Computed values

- indium nitride, (10$\bar{1}$0) biaxial strain, ε = -2.25%: GFN1-xTB (tight binding) V/N 17.0 A^3/atom; vs experimental value: unstrained InN (P63mc): volume 15.39 Å³/atom (diffraction)
- Si4GeSn3 (R3m): PBE V/N 26.5 A^3/atom